Simulation summary

[GGA-PBE] ordered LiCl0.75Br0.25 (Cmmm): lowest q = 0 optical phonon frequency ν_opt (minus sign if imaginary) = 84.52 cm⁻¹
[GGA-PBE] BaSrTiSnO6 (Pmmm): lowest q = 0 optical phonon frequency ν_opt (minus sign if imaginary) = -261.2 cm⁻¹
[GGA-PBEsol] ordered Ba0.5Sr0.5F2 (P4/mmm): lowest q = 0 optical phonon frequency ν_opt (minus sign if imaginary) = 106.8 cm⁻¹, mean high-frequency relative permittivity = 2.345, static refractive index n(0) averaged over directions = 1.532, linear birefringence (e-ray index minus o-ray index) = 0.003
[EAM (force field)] Ag3Al5 (P4/mmm): lowest q = 0 optical phonon frequency ν_opt (minus sign if imaginary) = 74.88 cm⁻¹
[GGA-PBEsol] wurtzite BN, +2% strain along the [0001] axis, no transverse cell relaxation: lowest q = 0 optical phonon frequency ν_opt (minus sign if imaginary) = 465.4 cm⁻¹, mean high-frequency relative permittivity = 4.679 [observed: unstrained BN (phase not stated): electronic permittivity 4.5 (optical dielectric constant)]
[GGA-PBEsol] B1 LiH, under +1.8% shear between [110] and [001]: lowest q = 0 optical phonon frequency ν_opt (minus sign if imaginary) = 628.4 cm⁻¹, mean high-frequency relative permittivity = 4.717, static refractive index n(0) averaged over directions = 2.172 [observed: unstrained LiH (Fm-3m): refractive index 1.9 (prism indices at 436-589 nm extrapolated to infinite wavelength); unstrained LiH (NaCl type, Fm-3m): electronic permittivity 3.6 (infrared reflectivity oscillator fit)]
[SevenNet-0 (machine-learned potential)] wurtzite CdSe (P63mc): lowest q = 0 optical phonon frequency ν_opt (minus sign if imaginary) = 35.39 cm⁻¹
[LDA] In3P2As (P3m1): lowest q = 0 optical phonon frequency ν_opt (minus sign if imaginary) = 42.20 cm⁻¹